r2SCAN+SOC predicts that CuW (space group P6_3/mmc, no. 194) has a cell volume per atom of 15.0 Å^3/atom.
r2SCAN+D3(BJ) predicts that TeAsBr (space group P3m1, no. 156) has a cell volume per atom of 28.7 Å^3/atom.
r2SCAN+SOC predicts that Sc2AuGa3 (space group P3m1) has a cell volume per atom of 18.2 Å^3/atom.
PET-MAD-S 1.6 (machine-learned potential) gives ordered CuGaS0.5Te1.5 (space group C2, no. 5) (under biaxial strain of -1% in the (001) plane) a cell volume per atom of 24.7 Å^3/atom.
PBEsol predicts that CoCu2Al3 (space group C2/m) has a cell volume per atom of 12.3 Å^3/atom.
HSE06 gives Cd5MgS2Te4 (space group P3m1, no. 156) (at 6 GPa) a cell volume per atom of 28.3 Å^3/atom.
HSE06 gives Ni2HfSi2 (space group I4/mmm, no. 139) (at 10 GPa) a cell volume per atom of 12.7 Å^3/atom.
r2SCAN predicts that Ga2STe2 (space group I4_1md, no. 109) has a cell volume per atom of 34.4 Å^3/atom.
MS-B86bl gives Ir3Mg (space group Imm2, no. 44) (under biaxial strain of -1.5% in the (001) plane) a cell volume per atom of 14.0 Å^3/atom.
SCAN predicts that Al3Ga2CuY3 (space group P-62m, no. 189) has a cell volume per atom of 19.7 Å^3/atom.
HSE06 predicts that Ga2In2N3As (space group Pmm2, no. 25) (under biaxial strain of +2.4% in the (010) plane) has a cell volume per atom of 16.3 Å^3/atom.
PET-OMAD-S (machine-learned potential) gives Ta2O5 (space group C2/m, no. 12) a cell volume per atom of 18.1 Å^3/atom. Experimentally, Ta2O5 (Pmmm) has a volume of 12.73 Å³/atom (diffraction).
MS-B86bl predicts that ordered Mg0.25Hg0.5Zn0.25Te (space group P-4m2, no. 115) has a cell volume per atom of 33.5 Å^3/atom.
MS-B86bl predicts that SnIrCoMn (space group Pmmm, no. 47) (remark: doubtful: it relaxed to a cell whose proportions differ from the given one's by over 8%) has a cell volume per atom of 14.6 Å^3/atom.
PBEsol predicts that Li2O (space group P4_2/mnm, no. 136) (under uniaxial strain of +0.75% in the [100] direction) has a cell volume per atom of 9.4 Å^3/atom. Experiment gives unstrained Li2O (Fm-3m) a volume of 8.23 Å³/atom (diffraction).
PBEsol gives Cu2ZnGeS3Te (space group Cm) a cell volume per atom of 20.0 Å^3/atom.
r2SCAN gives Sc2C (space group P-3m1, no. 164) (under biaxial strain of -1% in the (0001) plane) a cell volume per atom of 17.7 Å^3/atom.
PBEsol predicts that ZrLi2O3 (space group Cmmm, no. 65) has a cell volume per atom of 10.6 Å^3/atom.
PET-OMAD-S+D3(BJ) (machine-learned potential) predicts that cinnabar (HgS) has a cell volume per atom of 21.5 Å^3/atom. Experimentally, it has a volume of 23.55 Å³/atom (diffraction).
PET-OMat-S+D3(BJ) (machine-learned potential) gives ordered Mg0.5Zn0.5O (space group R3m, no. 160) (under uniaxial strain of -4.5% in the [11-20] direction) a cell volume per atom of 11.8 Å^3/atom.
vdW-DF2 gives PdPtTa2 (space group Amm2, no. 38) a cell volume per atom of 17.8 Å^3/atom.
HSE06 gives W4TaAl (space group Cmmm, no. 65) a cell volume per atom of 16.1 Å^3/atom.
HSE06 predicts that Zr2N2Se (space group P63/mmc) (at 4 GPa) has a cell volume per atom of 14.8 Å^3/atom.
r2SCAN+D3(BJ)-ATM+SOC gives AlZnV4N2 (space group P-6m2, no. 187) a cell volume per atom of 11.4 Å^3/atom.
rev-vdW-DF2 gives ZnHg2SeTe2 (space group Imm2, no. 44) (at 3 GPa) a cell volume per atom of 30.2 Å^3/atom.
PBEsol gives MgTl2SiTe4 (space group I-42m) (-1.5% uniaxial strain along [100]) a cell volume per atom of 30.0 Å^3/atom.
PBEsol gives Al3AsSb2 (space group Imm2, no. 44) (at 4.5 GPa) a cell volume per atom of 25.3 Å^3/atom.
PBEsol gives MoTi3Zr2C6 (space group P4/mmm, no. 123) a cell volume per atom of 10.9 Å^3/atom.
PET-OMAD-S (machine-learned potential) gives KTe (space group Pbam) a cell volume per atom of 33.9 Å^3/atom. In experiments on KTe (P63/mmc), the volume is 42.70 Å³/atom (diffraction).
HSE06 predicts that SnZrO4 (space group Cmmm, no. 65) has a cell volume per atom of 12.4 Å^3/atom.
PET-MAD-S 1.6 (machine-learned potential) gives Pd2V (space group Immm, no. 71) (under uniaxial strain of -0.8% in the [001] direction) a cell volume per atom of 14.0 Å^3/atom. As measured, unstrained Pd2V (Immm) has a volume of 14.18 Å³/atom (diffraction).
HSE06 predicts that SnCsSb (space group P3m1, no. 156) has a cell volume per atom of 41.6 Å^3/atom.